{"formula": "CuAl2-type NiTa2", "sg": "#140", "xc": "DFT-PBEsol", "DOS near E_F (about ±0.2 eV) [states/eV per atom]": 0.988}
{"formula": "MoW5Fe2S8 (molybdenum tungsten iron sulfide)", "sg": "#1", "xc": "PBEsol+DMFT", "maximum dynamically screened moment of a d shell in the paramagnetic state [μB]": 2.970, "maximum instantaneous local moment of a d shell [μB]": 3.070}
{"formula": "Nb9Ni2Pt16 intermetallic", "sg": "#12", "case": "dopants far apart", "xc": "DFT-PBEsol", "DOS near E_F (about ±0.4 eV) [states/eV per atom]": 0.581, "pair interaction energy (negative = attractive) [eV]": -0.004}
{"formula": "Cu3Pt2Ag4 intermetallic", "sg": "#42", "xc": "EAM (force field)", "polycrystalline transverse sound velocity [km s⁻¹]": 1.874, "elastic-constant Debye temperature T_D [K]": 255.9}
{"formula": "V2IrCoGe2 (vanadium iridium cobalt germanide)", "sg": "#6", "case": "Nb_V (site 2 of 8), site fraction 1/16", "xc": "DFT (r2SCAN)", "lattice parameter a [angstrom]": 6.944, "b [angstrom]": 3.988, "lattice parameter c [angstrom]": 13.26, "mean dopant-site bond length (CN = 10) [angstrom]": 2.744, "per-atom volume change ΔV/V_0 [%]": 0.749}
{"formula": "CuNiIrS4 (copper nickel iridium sulfide)", "sg": "#74", "case": "Rh_Ir, site fraction 1/4", "xc": "r2SCAN+SOC", "DOS near E_F (about ±0.4 eV) [states/eV per atom]": 0.453}
{"formula": "WRh7", "sg": "Fm-3m", "xc": "r2SCAN-L", "DOS near E_F (about ±0.4 eV) [states/eV per atom]": 1.128}
{"formula": "Hf2BTe", "sg": "R-3m", "xc": "r2SCAN+SOC", "DOS near E_F (about ±0.4 eV) [states/eV per atom]": 0.373}
{"formula": "V8Ru intermetallic", "sg": "#139", "case": "(110) face, 18.8 Å thick film", "xc": "DFT (r2SCAN)", "DOS near E_F (about ±0.2 eV) [states/eV per atom]": 1.195}
{"formula": "Ni2SiO4", "sg": "Fd-3m", "lab value": "Ni2SiO4 (Pnma): ordered moment = 2.03 μB (for Ni, 2 K, neutron powder diffraction)", "xc": "DFT (LDA)", "maximum local spin moment [μB]": 1.536}
{"formula": "Co4GaAl3 intermetallic", "sg": "#47", "xc": "DFT (r2SCAN)", "lattice parameter a [angstrom]": 2.830, "b [angstrom]": 3.994, "lattice parameter c [angstrom]": 7.991, "ρ [g/cc]": 7.104, "average nearest-neighbor distance [angstrom]": 2.443, "average nearest-neighbor distance around Ga (CN = 8) [angstrom]": 2.449}
{"formula": "BaPd2Au4 intermetallic", "sg": "#139", "xc": "optB88-vdW", "remark": "doubtful: the k-mesh, or the interpolation on it, may be too coarse", "DOS near E_F (about ±0.4 eV) [states/eV per atom]": 0.369}
{"formula": "body-centered cubic Ta", "case": "Co_Ta, site fraction 1/32", "xc": "DFT (LDA)", "remark": "doubtful: it includes the strain energy of another functional's geometry", "substitutional energy [eV]": -0.09}
{"formula": "Pt9CuIn2", "sg": "P4/mmm", "case": "neutral C interstitial, 24-atom cell, from the pure elements", "xc": "TM", "ΔE_f [eV]": 1.37}
{"formula": "ErAgTe2", "sg": "P-421m", "case": "(100) surface, 3.5 Å film", "xc": "hybrid DFT (HSE06)", "E_vac − E_VBM [eV]": 5.38}
{"formula": "CuZnAs (copper zinc arsenide)", "sg": "#216", "case": "(110) face, 10.1 Å thick film", "xc": "DFT (r2SCAN)", "computed VBM–CBM gap [eV]": 0.00}